Simulation summary

## LiOH [R3m]
r²SCAN+D4 results
volume: 7.5 Å³ per atom
measured: LiOH (P4/nmm): volume = 9.08 Å³/atom (diffraction)

## KFeS2 [P21/c]
r²SCAN results
volume: 24.7 Å³ per atom
measured: KFeS2 (C2/c): volume = 24.80 Å³/atom (diffraction)